Computed values

| compound | space group | experiment | theory | volume [A^3/atom] |
|---|---|---|---|---|
| ThReSi3 | I4mm | - | r2SCAN+rVV10 | 18.3 |
| TlAcSe2 | R-3m | - | r2SCAN meta-GGA | 34.6 |
| ZrSeS | P3m1, no. 156 | - | r2SCAN+D4 | 24.6 |
| K₃NaV₂O₇ (potassium sodium vanadium oxide) | C2/m, no. 12 | - | r2SCAN+rVV10 | 15.6 |
| NaPF₆ (sodium hexafluorophosphate) | Fm3̄m, no. 225 | volume 13.79 Å³/atom (diffraction) | r2SCAN+rVV10 | 14.3 |
| La₄Sb₃ (lanthanum antimonide) | I4/mmm, no. 139 | La4Sb3 (I-43d): volume 31.89 Å³/atom (diffraction) | DFT (PBEsol) | 32.9 |
| KAgO (potassium silver oxide) | I4/mmm, no. 139 | volume 22.40 Å³/atom (diffraction) | r2SCAN meta-GGA | 22.0 |
| TlCuTe₂ (thallium copper telluride) | P4/nmm, no. 129 | - | r2SCAN+rVV10 | 28.0 |
| intermetallic TaHgPbBi | P4/nmm, no. 129 | - | r2SCAN meta-GGA | 26.1 |
| UTiB4 | P6/mmm | - | r2SCAN meta-GGA | 9.8 |
| AuCu3-type YIn₃ | - | volume 24.33 Å³/atom (diffraction) | r2SCAN meta-GGA | 24.6 |
| ZnSn₄O₂(BO₃)₂ | P4̄, no. 81 | - | r2SCAN meta-GGA | 17.2 |